DFT results

Q: What does HSE06 give for Sr2HfZrO6 (space group I4/m)?
A: The average volume per atom is 13.8 Å3/atom.

Task: estimate the r²SCAN+rVV10 result for Tl3(NO3)Br2 (space group Amm2).
Answer: average volume per atom 22.1 Å3/atom

Q: What does r2SCAN give for Li8N2Te (space group I41md)?
A: The average volume per atom is 11.9 Å3/atom.

Q: What does PBE give for Ru5IrSi4 (space group P4mm) (no spin)?
A: The average volume per atom is 13.0 Å3/atom.

Task: estimate the r²SCAN+rVV10 result for technetium tetrafluoride (space group Cmce).
Answer: average volume per atom 12.4 Å3/atom

As measured, ScGa2 (Imma) has a volume of 18.06 Å³/atom (diffraction).
Q: What does r2SCAN give for ScGa2 (space group P6/mmm)?
A: The average volume per atom is 17.5 Å3/atom.

Q: What does r2SCAN give for Hf5Ge3 (space group P63/mcm)?
A: The average volume per atom is 19.0 Å3/atom.

Q: What does r²SCAN+U give for LiVSb2O7 (space group P-1)?
A: The average volume per atom is 11.4 Å3/atom.

Task: estimate the r²SCAN+rVV10 result for Zn8(ClO4)(NO3)15 (space group R3).
Answer: average volume per atom 11.8 Å3/atom

Task: estimate the r2SCAN result for Sc2FeAlSi (space group C2/m).
Answer: average volume per atom 17.6 Å3/atom

Q: What does r2SCAN give for Cd4Ni3Co2Se9 (space group C2)?
A: The average volume per atom is 23.9 Å3/atom.

Task: estimate the r2SCAN result for MnHg4 (space group C2/m).
Answer: average volume per atom 22.7 Å3/atom

When NaPb (I41/acd) is measured, the volume is 31.04 Å³/atom (diffraction).
Q: What does r2SCAN give for NaPb (space group R-3m)?
A: The average volume per atom is 28.5 Å3/atom.

Task: estimate the r2SCAN result for kieserite-type ZnSeO4·H2O.
Answer: average volume per atom 10.7 Å3/atom

When MnF3 (C2/c) is measured, the volume is 12.55 Å³/atom (diffraction).
Q: What does r²SCAN+U give for manganese trifluoride (space group P6/m)?
A: The average volume per atom is 15.6 Å3/atom.

Task: estimate the r2SCAN result for UReCN (space group Pnma).
Answer: average volume per atom 12.3 Å3/atom

Q: What does r²SCAN+rVV10 give for Cs3Zn4Sb5O18 (space group P321)?
A: The average volume per atom is 17.3 Å3/atom.

Task: estimate the r2SCAN result for HfNi2Be2 (space group I4/mmm).
Answer: average volume per atom 11.8 Å3/atom

Q: What does r2SCAN give for BaSrZr2O6 (space group I-42m)?
A: The average volume per atom is 14.4 Å3/atom.

Task: estimate the r²SCAN+U result for Rb3Cr4F12 (space group P1).
Answer: average volume per atom 14.8 Å3/atom

Q: What does r²SCAN+rVV10 give for FeTiN2 (space group R-3m) (no spin)?
A: The average volume per atom is 8.5 Å3/atom.

Q: What does r2SCAN give for RbInTe2 (space group I4/mcm)?
A: The average volume per atom is 37.4 Å3/atom.

Q: What does r2SCAN give for K4Nb3O8(OH)2 (space group Amm2)?
A: The average volume per atom is 12.2 Å3/atom.

Q: What does r2SCAN give for RhF7 (space group Fmm2)?
A: The average volume per atom is 14.6 Å3/atom.

Q: What does HSEsol give for Na2CdI4 (space group I-42m)?
A: The average volume per atom is 46.3 Å3/atom.

Q: What does r²SCAN+rVV10 give for K2PtZn (space group P-3m1)?
A: The average volume per atom is 31.4 Å3/atom.

Q: What does r2SCAN give for Na4IrO5 (space group P-1)?
A: The average volume per atom is 11.8 Å3/atom.

Task: estimate the r2SCAN result for Be2GaC (space group P-3m1).
Answer: average volume per atom 10.1 Å3/atom

Task: estimate the PBE result for Sr3PbS4 (space group Pm-3m).
Answer: average volume per atom 27.6 Å3/atom

Task: estimate the PBE result for SmRu5 (space group P6/mmm).
Answer: average volume per atom 17.1 Å3/atom

Experimentally, TmBi2O4I (P4/mmm) has a volume of 18.01 Å³/atom (diffraction).
Q: What does r²SCAN+rVV10 give for TmBi2O4I (space group P4/mmm)?
A: The average volume per atom is 17.9 Å3/atom.

Task: estimate the r²SCAN+U result for zirconium molybdate phosphate (space group C2/c).
Answer: average volume per atom 16.6 Å3/atom